Computed values

1. SrMnGe (P4/nmm), (100) surface, 4.0 Å film: HSE06 net magnetization 1.45 Bohr magnetons per atom
2. MnRuP4 (No. 10): SCAN net magnetization 0.17 Bohr magnetons per atom
3. LiCrSe2, film with its surfaces parallel to the (11-20) planes, about 7 Å thick ({110} on the underlying cubic axes), with Cu for the outermost Li: r2SCAN net magnetization 0.75 Bohr magnetons per atom
4. YbMn2Ge2 (I4/mmm), (100) surface, 7.8 Å film: r2SCAN (remark: 4f moments left out) net magnetization 1.24 Bohr magnetons per atom
5. full-Heusler FeCo2Si: MS2 net magnetization 1.44 Bohr magnetons per atom [measured: saturation moment per atom 1.468 μB]
6. Cr2Ag2SbS6 (No. 12): LDA+U net magnetization 0.45 Bohr magnetons per atom
7. Mn2FeB2(101) (No. 127), 5.1 Å film: HISS net magnetization 1.80 Bohr magnetons per atom
8. OsHBr2Cl4 (C2/m): LDA net magnetization 0.00 Bohr magnetons per atom
9. MoIr, film with its surfaces parallel to the (110) planes, about 10 Å thick ({100} on the underlying cubic axes), with Co for the outermost Ir: HSEsol (remark: doubtful) net magnetization 0.27 Bohr magnetons per atom
10. CoCu3(11-20) (No. 187), 6.2 Å film: r2SCAN net magnetization 0.47 Bohr magnetons per atom
11. MnCo3Ga2(010) (No. 65), 5.9 Å film: HSE06 (remark: doubtful: the cells may be in different spin or electronic states, so their differences needn't come from the stated change) net magnetization 1.36 Bohr magnetons per atom
12. Sc3Mn2PdGe3(010) (No. 38), 22.5 Å film: PBEsol (remark: not the ground state) net magnetization 0.56 Bohr magnetons per atom
13. Co2AgNi6Cu6 (Fmm2): r²SCAN+rVV10 net magnetization 0.51 Bohr magnetons per atom
14. MnRuNiAl (No. 216): SOGGA net magnetization 0.99 Bohr magnetons per atom
15. Ti2Co7 (Fmmm), (001) surface, 11.6 Å film: r2SCAN (remark: doubtful) net magnetization 1.04 Bohr magnetons per atom
16. Cs2RuCl6 (Fm-3m), (110) surface, 10.7 Å film: r²SCAN+D3(BJ) net magnetization 0.22 Bohr magnetons per atom
17. Na3CrO4(100) (No. 121), 10.0 Å film: r2SCAN net magnetization 0.12 Bohr magnetons per atom
18. Ir2Co(100) (No. 12), 4.7 Å film: SOGGA net magnetization 0.54 Bohr magnetons per atom
19. Ti3Pd4In2(10-10) (No. 164), 11.5 Å film: HSE06 net magnetization 0.31 Bohr magnetons per atom
20. RhPd5Au3 (No. 44): MS-PBEl (remark: doubtful: the run may have ended in a false, metastable or unconverged electronic or spin state) net magnetization 0.00 Bohr magnetons per atom
21. YPtAg, film with its surfaces parallel to the (010) planes, about 14 Å thick (on the ordered crystal's own axes), with Nd for the outermost Y: PBEsol net magnetization 0.40 Bohr magnetons per atom
22. PtAu3, (11-20) film, about 7 Å thick ({110} on the underlying cubic axes), with Ni for the outermost Au: HSE06 net magnetization 0.34 Bohr magnetons per atom
23. Y3IrO7 (No. 63): r²SCAN+rVV10 net magnetization 0.18 Bohr magnetons per atom
24. CsNiCl3-type RbCoCl3(11-20), 10.4 Å film: HSE06 net magnetization 0.60 Bohr magnetons per atom
25. Ni3CuAl3 (R3m), (11-20) surface, 4.0 Å film: LDA net magnetization 0.16 Bohr magnetons per atom
26. FeB2(10-10) (No. 194), 7.2 Å film: r2SCAN net magnetization 0.25 Bohr magnetons per atom
27. Co6Ga5Ge (Cmmm), (010) surface, 12.1 Å film: PBEsol net magnetization 0.00 Bohr magnetons per atom
28. Fe5Sb4 (No. 44): r2SCAN net magnetization 1.32 Bohr magnetons per atom
29. FePt3Ga (C2/c): r²SCAN+rVV10 net magnetization 0.78 Bohr magnetons per atom
30. WFeIr2 (I4/mmm), (100) surface, 7.7 Å film: r2SCAN net magnetization 0.62 Bohr magnetons per atom
31. MnFe2PdNi2(110) (No. 123), 3.7 Å film: r2SCAN net magnetization 2.10 Bohr magnetons per atom
32. PdNiF6(10-10) (No. 148), 4.3 Å film: HSE06 net magnetization 0.42 Bohr magnetons per atom